First-principles data

## Ga2PN (No. 160)
PBE results
average volume per atom: 16.2 Å³/atom

## Rb2MoO4 (C2/m)
MACE-MPA-0 (machine-learned potential) results
average volume per atom: 21.7 Å³/atom
observed: volume = 20.24 Å³/atom (diffraction)

## Ge2Bi2Te5 (Cm)
PBE results
average volume per atom: 33.8 Å³/atom

## MnP-type palladium monosilicide (No. 62)
PET-OMat-S (machine-learned potential) results
average volume per atom: 15.1 Å³/atom
observed: volume = 14.65 Å³/atom (diffraction)

## Co2NiSi6 (No. 139), -2% uniaxial strain along [110]
PBE results
average volume per atom: 12.9 Å³/atom

## CrVPt2Cd2 (No. 8)
PBE results
average volume per atom: 20.0 Å³/atom

## NaNbO3 (R3c)
MACE-MPA-0 (machine-learned potential) results
average volume per atom: 12.6 Å³/atom
observed: volume = 11.93 Å³/atom (84 K, diffraction)

## O3-sodium nickel oxide (No. 166), at 5 GPa
PBE results
average volume per atom: 9.8 Å³/atom
observed: NaNiO2 (C2/m) at ambient pressure: volume = 9.98 Å³/atom (diffraction)